Simulation summary

crystal  space group  case  theory  remark  volume per atom [A^3/atom]  experimental value
TaTiN2  P-6  -  GGA-PBEsol  -  10.7  -
VO₂(B)  C2/m, #12  -  GGA-PBE  -  11.4  volume = 11.42 Å³/atom (diffraction)
B₂AsSb  P4̄m2, #115  +2% biaxial strain in the (001) plane  WC  -  16.5  -
Ga3AlN4  Pm  -  LDA  -  10.9  -
ZrMg  P6̄m2, #187  -  PET-MAD-S 1.6 (machine-learned potential)  -  22.5  -
KRb₂AsF₆  Fm3̄m, #225  -  GGA-PBEsol  -  18.7  -
Ga₅AsSb₄  Imm2, #44  -0.75% uniaxial strain along [100]  MACE-MPA-0 (machine-learned potential)  -  28.5  -
Ge4Si  Imma  -3% biaxial strain in the (010) plane  Tersoff (force field)  -  21.1  -
NiPt₂HfSi₄  Pm, #6  -  PET-OMat-S (machine-learned potential)  -  15.5  -
rocksalt GeSe  -  at 3 GPa  GGA-PBEsol  -  20.6  GeSe (Pnma) at ambient pressure: volume = 22.57 Å³/atom (diffraction)
AgZr₂C  P6₃/mmc, #194  -0.5% biaxial strain in the (0001) plane  PET-OMat-S (machine-learned potential)  -  17.3  -
NiAs-type SnIr  P6₃/mmc, #194  -  PET-OMat-S (machine-learned potential)  -  19.9  volume = 19.05 Å³/atom (diffraction)
Li₄NCl  R3̄m, #166  -2% biaxial strain in the (0001) plane  GGA-PBEsol  -  11.9  -
V₂O₅  Pbam, #55  at 10 GPa  GGA-PBEsol  -  10.3  V2O5 (Pmmn) at ambient pressure: volume = 12.80 Å³/atom (292 K, diffraction)
Sn₈CoLu₄  Pmm2, #25  -  GGA-PBEsol  -  23.1  -
Sn₂ZrBa₃O₉  P3̄m1, #164  -  r²SCAN  -  14.3  -
In7AlP7As  Pm  +0.5% biaxial strain in the (001) plane  r²SCAN  -  25.5  -
Ni2SiGe  Pmc21  -0.75% uniaxial strain along [010]  MACE-MPA-0 (machine-learned potential)  -  12.8  -
ZrTiVN3  P3m1  -3% biaxial strain in the (11-20) plane  GGA-PBEsol  -  9.5  -
TiBi₂ZnO₆  R3, #146  -  MACE-MPA-0 (machine-learned potential)  -  13.4  -
W₃TaS₈  Pmm2, #25  -3% biaxial strain in the (010) plane  GFN1-xTB (tight binding)  -  16.0  -
NbVO₄  Cmmm, #65  -  PET-OMat-S (machine-learned potential)  -  11.6  -
Nb₂MoN₃  C2/m, #12  -  SevenNet-l3i5 (machine-learned potential)  doubtful: it relaxed to a cell whose proportions differ from the given one's by over 8%  10.9  -
Pb2GeS3  P-3m1  -2.4% biaxial strain in the (0001) plane  GGA-PBE  -  23.9  -
Cu3TaSe3S  R3m  +1.5% biaxial strain in the (11-20) plane  GGA-PBEsol  -  21.9  -
hexagonal CdTe  -  -  MACE-MPA-0+D3(BJ) (machine-learned potential)  -  35.1  CdTe (F-43m): volume = 34.01 Å³/atom (diffraction)
Zr₂CaPbO₆  P4/mmm, #123  -  LDA  -  13.6  -
PbBa  Cmcm, #63  +1.6% biaxial strain in the (001) plane  GGA-PBEsol  -  41.2  -
γ-TiCu  P4/nmm  -  EAM (force field)  -  14.8  volume = 14.22 Å³/atom (diffraction)
NbTaO₅  Cmcm, #63  at 4 GPa  rSCAN  -  18.0  -
quartz-type GeO₂  -  -1.2% biaxial strain in the (0001) plane  PET-OMat-S (machine-learned potential)  -  14.1  unstrained GeO2 (P3221): volume = 13.53 Å³/atom (diffraction)
NbTaN₂  Imm2, #44  -  TPSS  -  11.0  -